First-principles data

Calculations on HgBrI (No. 115) with LDA yield a V/N of 34.0 Å³ per atom.
With PBE, we obtain for LaSmCuO4 (No. 107) a V/N of 13.9 Å³ per atom.
Calculations on LaYGa2O6 (No. 121) with r²SCAN+rVV10 yield a V/N of 11.2 Å³ per atom.
With PBE, we obtain for TaSi3C4 (No. 156) a V/N of 11.4 Å³ per atom.
Calculations on CaPbZrTiO6 (No. 38) with PBEsol yield a V/N of 12.9 Å³ per atom.
With PBEsol, we obtain for Y4AlN5 (No. 166) a V/N of 13.1 Å³ per atom.
With PBEsol, we obtain for Ge2N2O (No. 36) (ε_biax = -0.5% in the (001) plane) a V/N of 13.7 Å³ per atom. Measurements on unstrained Ge2N2O (Cmc21) find a volume of 13.68 Å³/atom (diffraction).
Calculations on La2YSc3O9 (No. 156) with PBEsol yield a V/N of 12.9 Å³ per atom.
Calculations on Ru5Pt (No. 59) (ε_biax = +1.5% in the (001) plane) with MACE-MPA-0 (machine-learned potential) yield a V/N of 14.4 Å³ per atom.
Calculations on Mg2ZnSSe2 (No. 119) with MACE-MPA-0 (machine-learned potential) yield a V/N of 24.7 Å³ per atom.
Calculations on germanium diselenide (GeSe2) (No. 122) with PBE yield a V/N of 29.6 Å³ per atom.
With r2SCAN, we obtain for eta-AuSn4 (Ccce) a V/N of 25.5 Å³ per atom. As measured, AuSn4 (Aea2) has a volume of 24.84 Å³/atom (diffraction).
With revPBE+D3(BJ), we obtain for CdHgSSe (No. 160) a V/N of 27.1 Å³ per atom.
With rev-vdW-DF2, we obtain for Li2RhIn (No. 216) a V/N of 15.7 Å³ per atom.
With MACE-MPA-0 (machine-learned potential), we obtain for HfTaCN (No. 156) a V/N of 11.8 Å³ per atom.
With MACE-MPA-0+D3(BJ) (machine-learned potential), we obtain for Na2Te (P63/mmc) (at 0.5 GPa) a V/N of 25.4 Å³ per atom. Experimentally, Na2Te (Fm-3m) at ambient pressure has a volume of 32.60 Å³/atom (diffraction).
Calculations on GeHf3O8 (No. 115) with PBEsol yield a V/N of 27.3 Å³ per atom.
Calculations on SnSi2C3 (No. 119) (ε_biax = +1.2% in the (001) plane) with SCAN yield a V/N of 12.2 Å³ per atom.
Calculations on Pb4SnS4Te (No. 160) (under uniaxial strain of +4.5% in the [010] direction) with PBEsol yield a V/N of 27.0 Å³ per atom.
With PBEsol, we obtain for B2AlP2As (No. 156) (under uniaxial strain of +2.4% in the [0001] direction) a V/N of 15.3 Å³ per atom.
With PBE+D3(BJ), we obtain for InGa3Se2S2 (No. 156) a V/N of 24.2 Å³ per atom.
Calculations on silica (SiO2) (No. 9) (at a pressure of 6 GPa) with PBEsol yield a V/N of 12.5 Å³ per atom. Measurements on SiO2 (Cc) at ambient pressure find a volume of 14.74 Å³/atom (diffraction).
Calculations on titanium orthosilicate (TiSiO4) (No. 113) with MACE-MPA-0 (machine-learned potential) yield a V/N of 9.2 Å³ per atom.
With PBE, we obtain for Co3Pd2Ni2 (No. 160) (ε_biax = -1.6% in the (0001) plane) a V/N of 12.1 Å³ per atom.
Calculations on BaSrHfTiO6 (Pmmm) (+1% biaxial strain in the (100) plane) with PET-OMAD-S (machine-learned potential) yield a V/N of 13.3 Å³ per atom.
Calculations on D019 Fe3Sn (spin-unpolarized) with PBE yield a V/N of 12.8 Å³ per atom. In the lab, Fe3Sn (P63/mmc) shows a volume of 13.98 Å³/atom (diffraction).
Calculations on Ca2TiNbO6 (No. 123) with PBEsol yield a V/N of 12.0 Å³ per atom.
Calculations on PbSnP2 (No. 160) with PET-OMAD-S+D3(BJ) (machine-learned potential) yield a V/N of 28.4 Å³ per atom.
Calculations on Cs3K2Cl5 (No. 123) with PET-MAD-S 1.6 (machine-learned potential) yield a V/N of 32.0 Å³ per atom.
With PBEsol, we obtain for GeSi3C4 (No. 25) a V/N of 10.8 Å³ per atom.
Calculations on Co3PdB2 (No. 42) (under uniaxial strain of +3% in the [001] direction) with PET-OMat-S (machine-learned potential) yield a V/N of 9.6 Å³ per atom.
Calculations on Cd2ZnS3 (No. 119) with PBEsol yield a V/N of 22.8 Å³ per atom.